With r²SCAN, we obtain for trigonal Mo2TiSi2C5 (P3m1, trigonal) an energy of formation of 0.0 eV/atom.

With HSE06+D3(BJ), we obtain for C4H7BrINS2 (Cc) a computed smallest direct gap of 3.489 eV.

Calculations on cubic SnCrSrBaO6 (F-43m, cubic) (biaxially strained by +3% in the (001) plane) with LAK yield a density of states within about 0.2 eV of the Fermi level of 0.382 states/eV per atom, a spin polarisation near the Fermi level of 99.99 % and a largest spin moment on one atom of 2.181 μB.

Calculations on rhombohedral Cr2VRu2N5 (R3m, rhombohedral) with MACE-MPA-0 (machine-learned potential) yield a volume of 9 Å³/atom.

Experimentally, unstrained SnTa2O6 (Cc) has a volume of 12.85 Å³/atom (diffraction). Calculations on thoreaulite (SnTa2O6) (-2% uniaxial strain parallel to [010]) with PBEsol yield a volume of 13 Å³/atom.

With rSCAN, we obtain for elpasolite YNaCs2Br6 (Fm-3m, cubic) (+1.6% biaxial (001) strain at constant perpendicular cell length) a mean electron mass of 1.43 m_e.

Calculations on tetragonal CoTa4Nb5 (P4/mmm, tetragonal) with r²SCAN yield a density of states within about 0.2 eV of the Fermi level of 1.189 states/eV per atom.

With TM, we obtain for Ba2SrFe3O9 (P-3m1) a density of states within about 0.4 eV of the Fermi level of 0.247 states/eV per atom, a spin polarisation near the Fermi level of -24.43 % and a largest spin moment on one atom of 3.003 μB.

Calculations on RhPtAl2 (P4/mmm) with HSE06 (remark: doubtful: it includes the strain energy of another functional's geometry) yield an energy of formation of -1.2 eV/atom.

With PET-MAD-S 1.6 (machine-learned potential), we obtain for monoclinic Ga4In3P6As (Cm, monoclinic) (biaxially strained by -1.5% in the (100) plane) an energy relative to the unstrained cell of 4.492 meV/atom and a mean in-plane stress, positive in tension of -2.150 GPa.

With PBEsol, we obtain for tetragonal Ti2SiGeO8 (I-4m2, tetragonal) a hole mass (harmonic mean over directions) of 2.000 m_e, a shear modulus (Hill average) of 91.27 GPa, a Young's modulus (Hill average) of 241.5 GPa, an elastic constant C11 of 365.3 GPa and an elastic constant C12 of 119.7 GPa.

With PBEsol, we obtain for trigonal NpH3 (P-3m1, trigonal) (biaxially strained by +2.4% in the (0001) plane) (remark: doubtful: the result may have an error that comes from the set-up or the analysis) a largest spin moment on one atom of 2.808 μB.

With PBEsol, we obtain for RbLiPb2S3 (Cm) a hole mass (harmonic mean over directions) of 2.027 m_e.

Calculations on monoclinic Pd5Ag3 (C2/m, monoclinic) (C2/m configuration, 54% heteroatomic pairs) with PBEsol (remark: doubtful: the average over energy may be far from the value at the Fermi level itself, and can even change the other way) yield a density of states within about 0.2 eV of the Fermi level of 0.918 states/eV per atom.

With r²SCAN+D3(BJ), we obtain for hexagonal TaMoS2Se2 (P-6m2, hexagonal) (biaxially strained by +0.8% in the (0001) plane) a computed band gap of 0.0 eV.

With PBEsol, we obtain for VCuO2 (P63/mmc) a net moment of 0.1 μB/atom.

With PBEsol+DMFT, we obtain for rhombohedral Os3MnHf2 (R-3m, rhombohedral) a computed band gap of 0.0 eV.

Calculations on GdSiO (R-3m) with MACE-MPA-0 (machine-learned potential) yield a bulk modulus of 117 GPa.

With MACE-MPA-0 (machine-learned potential), we obtain for tetragonal Sr2TeSe2 (I4/mmm, tetragonal) a lowest optical phonon at the zone centre (negative if imaginary) of 28.33 cm⁻¹.

Calculations on rhombohedral Mg2SnPbSe4 (R3m, rhombohedral) with r²SCAN yield a mean electron mass of 0.33 m_e.

Calculations on tetragonal Ni2YB2C (I4/mmm, tetragonal) (+3% shear deformation between [001] and [100]) with r²SCAN yield a mean distance to the nearest neighbour of 1.851 Å, a shortest distance from Ni to its first shell of neighbours of 2.066 Å and a longest distance from Ni to its first shell of neighbours of 2.089 Å.

Calculations on orthorhombic InSb (Cmcm, orthorhombic) (biaxially strained by -1% in the (010) plane) with r²SCAN yield a density of states within about 0.4 eV of the Fermi level of 0.368 states/eV per atom, an energy relative to the unstrained cell of 1.514 meV/atom and a mean in-plane stress, positive in tension of -0.903 GPa.

Calculations on HfZr3STe7 (P3m1) (at 1.5 GPa) with rev-vdW-DF2 yield a density of states within about 0.4 eV of the Fermi level of 0.348 states/eV per atom.

With r²SCAN, we obtain for L12 Ni3Sn (Pm-3m) (+1% biaxial strain in the (001) plane, other dimensions held) (remark: doubtful: the average over energy may be far from the value at the Fermi level itself, and can even change the other way) a density of states within about 0.2 eV of the Fermi level of 0.694 states/eV per atom.